First-principles data

With BLYP, we obtain for B2 CoAl (Pm-3m) (+2.25% biaxial strain in the (111) plane) a ρ0λ within the basal plane of 16.82 10⁻¹⁶ Ω m², a ρ0 × λ (∥ c) of 17.70 10⁻¹⁶ Ω m², a strain energy of 12.69 meV/atom and a mean in-plane normal stress in the tension-positive convention of 7.336 GPa.

With MACE-MPA-0 (machine-learned potential), we obtain for TaRuCN (P3m1) a cell volume per atom of 11.1 Å³ per atom.

Calculations on body-centered cubic tantalum metal (+0.5% biaxial strain in the (001) plane) with GGA-PBEsol yield a ρ_calc of 16.94 g/cm³, a mean NN distance of 2.846 angstrom, a minimum first-shell distance around Ta of 2.846 angstrom, a maximum distance from Ta to its first-shell neighbors of 2.846 angstrom and an ε⊥ (normal to the (001) plane) of -0.593 %. As measured, unstrained Ta (Im-3m) has a density of 16.654 g/cm³ (at STP).

Calculations on rock-salt ZrB (Fm-3m) with GGA-PBEsol yield a cell volume per atom of 14.4 Å³ per atom.

Calculations on AlBAs2 (R3m, #160) (at 10 GPa) with GGA-PBEsol yield an a-axis lattice constant of 3.545 angstrom, a c of 18.24 angstrom, a ρ_calc of 4.708 g/cm³, a mean NN distance of 2.122 angstrom, a minimum first-shell distance around B of 2.025 angstrom and a maximum distance from B to its first-shell neighbors of 2.136 angstrom.

Calculations on the hafnium titanium carbide Hf2TiC3 (P-3m1, #164) with DFT-LDA yield a bulk modulus of 267 GPa.

With GGA-PBEsol, we obtain for L12 YPt3 (Pm-3m, #221) (+2% biaxial strain in the (001) plane) (remark: without LO-TO splitting) an ω_max(Γ) of 200 cm-1.

With DFT-LDA, we obtain for platinum (Fm-3m, #225) (+2.4% biaxial strain in the (001) plane) a cell volume per atom of 15.0 Å³ per atom. Experimentally, unstrained Pt (Fm-3m) has a volume of 15.08 Å³/atom (diffraction).